DFT (r2SCAN) gives SrPtAs2O5 (space group C2/c) an enthalpy of formation of -1.8 eV atom⁻¹.

DFT (r2SCAN) predicts that Ba6Y2Al4O15 (space group C2) has a shear modulus G of 60 GPa and a Young's modulus (Y) of 150 GPa. When Ba6Y2Al4O15 (phase not stated) is measured, the shear modulus is 52.9 GPa (ceramic) and the Young's modulus is 132.7 GPa (ceramic).

DFT (r2SCAN) predicts that Ti4Fe8Sn3Sb (space group Pm-3m) has a B_0 of 133 GPa.

r2SCAN+rVV10 gives LiMn2FeTe4 (space group I-42m) a calculated energy band gap of 0.6 eV.

r2SCAN+rVV10 predicts that IrI2Br2 (space group P-1) has an enthalpy of formation of -0.2 eV atom⁻¹.

DFT (r2SCAN) gives GdZrO4 (space group P-1) a calculated energy band gap of 3.8 eV.

DFT (r2SCAN) predicts that YSc2Ge (space group P21/m) (remark: the magnetic order is undecided) has a maximum local moment m_max of 0.37 Bohr magnetons, a magnetic polarization J of 0.00 T, an abs((N_↑ − N_↓)/(N_↑ + N_↓)) at E_F of 0.00 % and an energy gain of the FM state over the most stable alternative spin configuration of -3 meV per magnetic atom.

the learned potential PET-MAD, at its own relaxed structure and not DFT's gives NaZnAlN2 (space group Pnma) an equilibrium volume predicted by a machine-learned interatomic potential of 11.42 Å3/atom, an E_f (MLIP energies, MLIP-relaxed geometries) of -0.650 eV atom⁻¹ and a formation energy with respect to competing phases, with relaxations and energies from the same ML interatomic potential of 92 meV/atom.

DFT (r2SCAN) predicts that the (010) surface of LiO2 (space group Cccm) (remark: perhaps lowered by a distortion) has a surface formation energy of 0.4 J/m2.

DFT (r2SCAN) gives BaRuF5 (space group P21/c) an energy relative to competing phases of 34 meV/atom.

r2SCAN+rVV10 predicts that InSbTe (space group R-3m) has a B_0 of 23 GPa.

optB86b-vdW gives Mg2Ti (space group P-3m1) an enthalpy of formation of 0.2 eV atom⁻¹.

DFT (r2SCAN) gives Sn (space group Pm-3m) an enthalpy of formation of 0.1 eV atom⁻¹. Experiment gives Sn (grey, Fd-3m) a formation enthalpy of -2.09 kJ/mol (298 K, relative to white Sn).

DFT (r2SCAN) gives zincblende ReN an atomic volume of 12 Å3/atom.

hybrid DFT (HSE06) gives Ba2Mn2P3H (space group Cmcm) a calculated minimum vertical gap between the valence and conduction bands of 1.69 eV.

r2SCAN+U gives RbCoO2 (space group P-1) a shear modulus G of 14 GPa and a Young's modulus (Y) of 34 GPa.

DFT (r2SCAN) predicts that CaBe3O4 (space group P-62c) has a calculated energy band gap of 4.4 eV.

r2SCAN+rVV10 predicts that AlCrGeSe5 (space group P-1) (remark: the magnetic order is undecided) has a maximum local moment m_max of 2.95 Bohr magnetons.

r2SCAN+DMFT at 600 K gives Ba3Nb2Mo2O12 (space group C2/c) (double counting: following, bands: r2scan, kelvin: 600) a spectral weight on magnetic ions normalised to the total at the poorer edge of the DMFT energy gap, assigned 0 if there is no gap or a broad band sets it of 0.00 %.

DFT (r2SCAN) predicts that Fe5CoGaGe (space group P4/mmm) has an atomic volume of 12 Å3/atom.

HSE06+D3 predicts that La2Co2S5 (space group Cmc21) has a calculated minimum vertical gap between the valence and conduction bands of 2.03 eV and a density ρ of 5.18 g/cm³.

hybrid DFT (HSE06) predicts that BaRuO4 (space group I41/amd) has a calculated energy band gap of 2.3 eV.

DFT (r2SCAN) gives La3Zr5Ta2 (space group Pmmn) an atomic volume of 26 Å3/atom.

r2SCAN+U predicts that LuMoO4 (space group C2/c) has a shear modulus G of 80 GPa and a Young's modulus (Y) of 208 GPa.

r2SCAN+U predicts that LiNbO3-type PbNiO3 has an atomic volume of 12 Å3/atom.

r2SCAN+U gives CaV4O9 (space group P4/n) an atomic volume of 12 Å3/atom. In experiments on it, the volume is 12.42 Å³/atom (diffraction).

DFT (r2SCAN) predicts that Cr2Si (space group I4/mmm) has a density ρ of 6.24 g/cm³, an energy relative to competing phases of 130 meV/atom, an E_coh per atom of 3.95 eV atom⁻¹ and a DOS at E_F of 1.03 per eV per atom.

DFT (r2SCAN) predicts that Ru3Ir (space group P63/mmc) has an atomic volume of 14 Å3/atom.

r2SCAN+DMFT at 600 K with a fixed double counting, paramagnetic gives CoRhZn2 (space group I4/mmm) (double counting: fixed, bands: r2scan, kelvin: 600) a DMFT spectral gap in the paramagnetic state of 0.0 eV, a largest persistent on-site moment along one axis in the paramagnetic DMFT solution of 1.00 Bohr magnetons and a largest equal-time local moment along one axis in DMFT of 1.53 Bohr magnetons.

DFT (r2SCAN) gives CoRu (space group Pmma) a maximum local moment m_max of 1.68 Bohr magnetons, a magnetic polarization J of 0.00 T, an abs((N_↑ − N_↓)/(N_↑ + N_↓)) at E_F of 0.00 % and an energy gain of the FM state over the most stable alternative spin configuration of -28 meV per magnetic atom.

DFT (r2SCAN) predicts that YAg3PdO4 (space group Pnma) has a total magnetic moment per atom of 0.0 Bohr magnetons per atom.

DFT (r2SCAN) gives DyPtAu (space group I4mm) a shear modulus G of 39 GPa and a Young's modulus (Y) of 106 GPa.